r2SCANh run on Fe₃Al₂Si₃O₁₂ (Ia3̄d, No. 230) finished: spin moment per Fe atom = 3.57 μ_B
r2SCANh run on cubic perovskite CsCaCl₃ (Pm3̄m, No. 221) finished: unit-cell parameter a = 5.407 Å [expt.: a = 5.399 Å (cubic perovskite, 260 K, neutron powder diffraction)]
hybrid DFT (HSE06) run on ZrSnS₃ (Pnma, No. 62) finished: unit-cell parameter a = 9.526 Å, unit cell dimension b = 3.730 Å, unit-cell parameter c = 14.273 Å [expt.: a = 9.188, b = 3.717, c = 13.839 Å (295 K, diffraction, on the paper's own axes)]
r2SCAN0 run on Cs₂AgBiBr₆ double perovskite finished: atomic volume = 36.3 A^3/atom
B3LYP run on kesterite-type Cu₂ZnGeS₄ finished: E_form = -0.60 eV/atom
DFT-PBE run on pyrite-type MnTe₂ (Pa3̄, No. 205) finished: E_form = -0.11 eV/atom [expt.: formation enthalpy -125.6 kJ/mol]
PBEsol with its own U and V run on CoP₂ (P2₁/c, No. 14), geometry optimized with r2SCAN finished: computed band gap = 0.00 eV [expt.: band gap 0.34 eV (powder, temperature dependence of resistivity)]
LAK run on Bi4GeTe7 (P-3m1), on the r2SCAN+rVV10 structure finished: computed minimum direct band gap = 0.89 eV [expt.: band gap 0.21 eV (powder, temperature dependence of resistivity in the intrinsic region)]
r2SCAN0 run on LiSrAl₃N₄ (P1̄, No. 2) finished: atomic volume = 11.3 A^3/atom
HSEsol run on K₂SiO₃ (P2₁/c, No. 14) finished: computed band gap = 5.60 eV
r2SCANh run on L12 TmPt₃ finished: E_form = -1.22 eV/atom [expt.: formation enthalpy -364.4 kJ/mol, or -0.9442 eV/atom (powder, direct synthesis calorimetry)]
vdW-DF3-opt2 run on tetragonal ZnF₂ (remark: without LO-TO splitting) finished: top zone-centre optical mode = 502 1/cm [expt.: highest zone-centre phonon 522 cm⁻¹ (polarized Raman scattering at room temperature)]
revTPSS run on perovskite NdGaO₃ finished: longitudinal wave velocity vl = 6.22 km/s, transverse elastic wave velocity = 3.34 km/s, ΘD = 487 K [expt.: Debye temperature 514.2 K (77 K, from elastic constants, ultrasonic elastic constants)]
DFT-PBE run on Cs2Ba3(P2O7)2 (P212121) finished: unit-cell parameter a = 9.060 Å, unit cell dimension b = 9.873 Å, unit-cell parameter c = 18.968 Å [expt.: a = 9.017, b = 9.606, c = 18.689 Å (296 K, diffraction, on the paper's own axes)]
DFT (LDA) run on CsCl-type TlBr (Pm-3m) finished: TO phonon frequency at Γ = 47.1 1/cm [expt.: zone-centre TO phonon 43 cm⁻¹ (table mostly at 300 K)]
BLYP run on α-ThSi2-type LaSi₂ (I4₁/amd, No. 141) finished: atomic volume = 23.3 A^3/atom
DFT (r2SCAN) run on Gd3Ga5O12 (Ia-3d) finished: energy of cohesion = 5.76 eV/atom
DFT-PBE run on Bi12GeO20 (I23) finished: unit-cell parameter a = 10.333 Å [expt.: a = 10.146 Å (body-centred cubic)]
PBE+D3 run on LiBO2 (P21/c) finished: unit-cell parameter a = 5.838 Å, unit cell dimension b = 4.374 Å, unit-cell parameter c = 6.374 Å, unit-cell angle β = 115.37 deg [expt.: a = 5.853, b = 4.346 Å (monoclinic, infinite BO2 chains, single crystal, P2_1/c setting, single-crystal XRD, on the paper's own axes)]
r2SCAN, corrected for spin-orbit coupling run on zinc blende BeTe finished: E_form = -0.45 eV/atom
DFT (r2SCAN) run on NdIr2 (Fd-3m) finished: E_form = -0.78 eV/atom [expt.: formation enthalpy -202.8 kJ/mol, or -0.7006 eV/atom (powder, direct synthesis calorimetry)]
r2SCANh run on alpha-Na₂B₄O₇ (P1̄, No. 2) finished: computed band gap = 6.15 eV
BEEF-vdW, with its ensemble's spread run on AuCl₃ (P2₁/c, No. 14) finished: E_form = -0.39 eV/atom [expt.: formation enthalpy -118.4 kJ/mol (298 K)]
BEEF-vdW run on hexagonal FeGe finished: atomic volume = 14.8 A^3/atom [expt.: FeGe (P213): volume 12.89 Å³/atom (diffraction)]
BLYP run on magnetoplumbite-type BaFe₁₂O₁₉ (remark: without LO-TO splitting) finished: top zone-centre optical mode = 565 1/cm [expt.: BaFe12O19 (M-type hexaferrite (magnetoplumbite), P63/mmc): highest zone-centre phonon 720 cm⁻¹ (film, Raman scattering)]
HSE06+D3 run on matlockite-type SrClF finished: atomic volume = 19.2 A^3/atom [expt.: volume 19.74 Å³/atom (diffraction)]
r2SCANh run on mullite-type Bi₂Ga₄O₉ finished: bulk modulus = 108 GPa [expt.: bulk modulus 102 GPa (synchrotron powder XRD in diamond anvil cell)]
HSEsol run on CeNiC₂ (Amm2, No. 38) finished: atomic volume = 13.1 A^3/atom
BLYP run on 211 MAX phase Ta₂AlC finished: elastic stiffness constant C33 = 296 GPa, elastic stiffness constant C44 = 134 GPa, elastic stiffness constant C66 = 100 GPa
rVV10, Reuss's bound, as under hydrostatic pressure run on hexagonal La₂O₃ finished: bulk modulus = 111 GPa [expt.: bulk modulus 113 GPa (powder, high-pressure equation of state)]
PBEsol+U run on α-LiFePO₄ (remark: on the crystal relaxed again in that, with a U of 3.5 eV on Fe) finished: optical permittivity ε_opt = 3.24
optB86b-vdW run on GdMnO₃ (Pnma, No. 62) finished: unit-cell parameter a = 5.639 Å, unit cell dimension b = 7.596 Å, unit-cell parameter c = 5.311 Å [expt.: a = 5.866, b = 7.431, c = 5.318 Å (diffraction, on the paper's own axes)]